First-principles data

According to r²SCAN+rVV10, graphite (carbon) [P63/mmc, #194] (uniaxial strain ∥ [1-100]: -1%) (remark: without LO-TO splitting) has a highest-frequency Γ mode without LO–TO splitting of 1647 cm-1. As measured, unstrained C (hexagonal graphite, P63/mmc) has a highest zone-centre phonon of 1588 cm⁻¹ (infrared spectroscopy).